Calculated properties

Within r2SCAN, a neutral mercury-site vacancy (VHg) (site 2 of 4) in CdHg4S8Zn3 [#156] (supercell of 48 atoms) (remark: doubtful: the moment doesn't fit the electron count, so bands are partly filled on this k-mesh) is found to have a calculated largest spacing between adjacent energy levels near the Fermi level of 0.418 eV and a calculated HOMO-LUMO gap of 0.000 eV.

InAl7P3As5 [Cm] was studied in SOGGA, where its calculated largest spacing between adjacent energy levels near the Fermi level equals 1.252 eV and its calculated HOMO-LUMO gap equals 1.252 eV.

A bismuth-for-magnesium substitution (BiMg) (site 1 of 2) in CdMgTe2 [#160] (1 out of 8) was studied in HISS, where its calculated largest spacing between adjacent energy levels near the Fermi level equals 1.141 eV, its calculated HOMO-LUMO gap equals 1.141 eV, its total spin magnetic moment of the cell equals 1 Bohr magnetons and its max. atomic spin moment ms equals 0.432 Bohr magnetons.

A neutral arsenic-site vacancy (VAs) in indium monoarsenide (supercell of 32 atoms) was studied in AM05 (remark: doubtful), where its calculated largest spacing between adjacent energy levels near the Fermi level equals 0.415 eV. In the lab, undoped InAs (F-43m) shows a band gap of 0.36 eV.

Within r2SCAN, sodium lanthanum titanate [#146] is found to have a calculated largest spacing between adjacent energy levels near the Fermi level of 2.712 eV and a calculated HOMO-LUMO gap of 2.712 eV.

Neutral aluminum on the arsenic site (AlAs) (site 7 of 7) in Al5As7In3P [#6] (supercell of 32 atoms) was studied in r2SCAN, where its calculated largest spacing between adjacent energy levels near the Fermi level equals 0.591 eV and its calculated HOMO-LUMO gap equals 0.000 eV.

Within evGW0@r²SCAN, a beryllium-for-mercury substitution (BeHg) in hexagonal mercury oxide (doped with 16.7% beryllium) is found to have a calculated largest spacing between adjacent energy levels near the Fermi level of 2.858 eV and a calculated HOMO-LUMO gap of 2.858 eV. In experiments on undoped HgO (Pnma), the band gap is 2.2 eV (at an unstated temperature).

GeSi11 [#21] was studied in vdW-DF-cx, where its calculated largest spacing between adjacent energy levels near the Fermi level equals 0.525 eV and its calculated HOMO-LUMO gap equals 0.525 eV.